{"formula": "trigonal Eu3Cu2Se4", "sg": "P3", "xc": "r2SCAN meta-GGA", "remark": "the magnetic order is undecided", "maximum local moment m_max [μ_B]": 6.81, "magnetic polarization J [T]": 1.06, "modulus of the electron spin polarization P(E_F) [%]": 86, "energy of the lowest non-ferromagnetic order relative to the ferromagnetic state [meV per magnetic atom]": 0.0}
{"formula": "Sc3NbO", "sg": "Pm-3m", "xc": "r2SCAN meta-GGA", "shear modulus G [GPa]": 50, "elastic modulus (E) [GPa]": 130}
{"formula": "monoclinic Ge2Si3Se5", "sg": "C2", "xc": "r²SCAN+rVV10", "crystallographic density D_x [g cm⁻³]": 4.11, "energy of cohesion [eV/atom]": 3.92}
{"formula": "LaBO3", "sg": "Pnma", "xc": "HSE06 hybrid DFT", "atomic volume [Å^3/atom]": 12, "lab value": "volume = 12.39 Å³/atom (296 K, diffraction)"}
{"formula": "hexagonal ScAs3Se6", "sg": "P-6", "xc": "r²SCAN+rVV10", "formation energy per atom [eV/atom]": -0.5}
{"formula": "tetragonal Ta6GeBi", "sg": "P4/nmm", "xc": "r2SCAN meta-GGA", "atomic volume [Å^3/atom]": 19}
{"formula": "monoclinic Ni7O8", "sg": "C2/m", "xc": "r²SCAN+U", "energy of the lowest non-ferromagnetic order relative to the ferromagnetic state [meV per magnetic atom]": -51}
{"formula": "tetragonal Pr2NiO4", "sg": "P42/ncm", "xc": "r²SCAN+U", "remark": "4f moments left out", "magnetic moment per atom [μB/atom]": 0.0}
{"formula": "Mg2Sc2Se5", "sg": "P-3m1", "xc": "r²SCAN+rVV10", "formation energy per atom [eV/atom]": -1.6}
{"formula": "triclinic AgInAsO5", "sg": "P-1", "xc": "r²SCAN+rVV10", "formation energy per atom [eV/atom]": -1.1}
{"formula": "tetragonal La3Mn2PN4", "sg": "P4/mmm", "xc": "r2SCAN meta-GGA", "B_0 [GPa]": 122}
{"formula": "monoclinic RhSiSe3Cl", "sg": "P21/m", "xc": "r²SCAN+rVV10", "formation energy per atom [eV/atom]": -0.7}
{"formula": "tetragonal CoAlB", "sg": "I4/mmm", "xc": "r2SCAN meta-GGA", "atomic volume [Å^3/atom]": 10}
{"formula": "tetragonal MnGaB", "sg": "I4/mmm", "xc": "r2SCAN meta-GGA", "crystallographic density D_x [g cm⁻³]": 6.44, "formation energy with respect to competing phases [meV/atom]": 265, "energy of cohesion [eV/atom]": 4.13, "density of states at the Fermi level [per eV per atom]": 0.44}
{"formula": "monoclinic CaTaCu2As3", "sg": "C2", "xc": "r2SCAN meta-GGA", "crystallographic density D_x [g cm⁻³]": 6.31, "energy of cohesion [eV/atom]": 4.28}
{"formula": "Y2TaO5", "sg": "C2/m", "xc": "r2SCAN meta-GGA", "calculated direct band gap [eV]": 1.11}
{"formula": "orthorhombic LuCuO3", "sg": "Pnma", "xc": "r²SCAN+U", "calculated bandgap [eV]": 1.2}
{"formula": "cubic RhZnAs", "sg": "F-43m", "xc": "a learned potential, on a structure that the potential relaxed and DFT didn't", "mean atomic volume of the structure optimised with a machine-learned potential and not with DFT [Å^3/atom]": 16.47, "E_f (MLIP energy and geometry, not DFT-relaxed) [eV/atom]": -0.267, "MLIP energy above competing phases (MLIP-relaxed structure, no DFT relaxation) [meV/atom]": 239}
{"formula": "monoclinic Lu2TaMnC3", "sg": "Cm", "xc": "r2SCAN meta-GGA", "B_0 [GPa]": 132}
{"formula": "rhombohedral HfNbFe3Al", "sg": "R3m", "xc": "r2SCAN meta-GGA", "crystallographic density D_x [g cm⁻³]": 8.98, "formation energy with respect to competing phases [meV/atom]": 22, "energy of cohesion [eV/atom]": 5.32, "density of states at the Fermi level [per eV per atom]": 0.64}
{"formula": "monoclinic Cu2O(SeO3)", "sg": "Cc", "xc": "r²SCAN+U", "E(lowest non-altermagnetic order) − E(lowest altermagnetic order) [meV per magnetic atom]": 0.0}
{"formula": "monoclinic Pd2TiO6", "sg": "P2/m", "xc": "r²SCANh", "atomic volume [Å^3/atom]": 10}
{"formula": "orthorhombic PdTe4", "sg": "Pmna", "xc": "r²SCAN+rVV10", "shear modulus G [GPa]": 11, "elastic modulus (E) [GPa]": 31}
{"formula": "trigonal Ti4NbAl", "sg": "P3m1", "xc": "GGA-PBEsol", "shear modulus G [GPa]": 66.3, "elastic modulus (E) [GPa]": 170}